| formula | space group | system | method | formation enthalpy [eV/atom] | experimental value |
|---|---|---|---|---|---|
| orthorhombic B₃C₃Y | Pmma, orthorhombic | - | GGA-PBE | -0.21 | - |
| orthorhombic Au₂Ba₆Pb | Immm, orthorhombic | - | r²SCAN | -0.58 | - |
| monoclinic Hg₄NaO₄Y | C2/m, monoclinic | - | r²SCAN | -1.40 | - |
| alpha-CsI₃Pb | Pm3̄m, cubic | - | GGA-PBE | -1.02 | CsI3Pb (Pnma): formation enthalpy = -538.9 kJ/mol, or -1.117 eV/atom (solution calorimetry in DMSO) |
| orthorhombic Ca₂Cd₂LiTl | Cmcm, orthorhombic | - | r²SCAN | -0.35 | - |
| rhombohedral ordered W₀.₅Mo₀.₅F₃ | R3̄, rhombohedral | - | r2SCAN+U | -2.65 | - |
| tetragonal B₂O₈TaW | I4̄m2, tetragonal | - | r²SCAN | -2.59 | - |
| orthorhombic Be₄Ir₃LaPt | Imm2, orthorhombic | without spin polarization | r²SCAN | -0.64 | - |
| Cr3TiTe6 | P-31c | - | r²SCAN | -0.57 | - |
| CaEu4Br4F6 | I4mm | - | r²SCAN | -3.44 | - |
| monoclinic ordered Hf₀.₅Ti₀.₅Se₂ | P2/m, monoclinic | - | r2SCAN+rVV10 | -1.41 | - |
| hexagonal CuNaS | P6₃/mmc, hexagonal | - | r²SCAN | -0.80 | - |
| Bi2SnSe4 | R-3m | - | rev-vdW-DF2 | -0.41 | - |
| ThCr2Si2-type As₂BaPd₂ | - | - | GGA-PBE | -0.76 | - |
| KAgF4 | I4/mcm | - | r2SCANh | -1.91 | - |
| N2S5O4Cl4 | C2 | - | r2SCAN+D4 | -0.33 | - |
| rhombohedral Cl₉Cs₃W₂ | R3m, rhombohedral | - | GGA-PBE | -1.40 | Cl9Cs3W2 (phase not stated): formation enthalpy = -2507 kJ/mol (298 K, combustion and solution calorimetry) |
| triclinic CdO₇SSe | P1̄, triclinic | - | r²SCAN | -1.09 | - |
| tetragonal MgMnSn | P4/nmm, tetragonal | - | r2SCAN+rVV10 | -0.18 | - |
| tetragonal RbTe₅Y | P4bm, tetragonal | - | r2SCAN+rVV10 | -0.82 | - |
| Y2CF2 | R-3m | - | r2SCAN+rVV10 | -2.65 | - |
| tetragonal NiPV₂ | I4̄2m, tetragonal | - | GGA-PBE | -0.61 | - |
| orthorhombic ClHoO | Pmmn, orthorhombic | - | r2SCAN+rVV10 | -3.47 | ClHoO (P4/nmm): formation enthalpy = -996.3 kJ/mol (powder, average of published experimental values) |
| hexagonal Al₃Ni₂Y | P6/mmm, hexagonal | - | r²SCAN | -0.66 | - |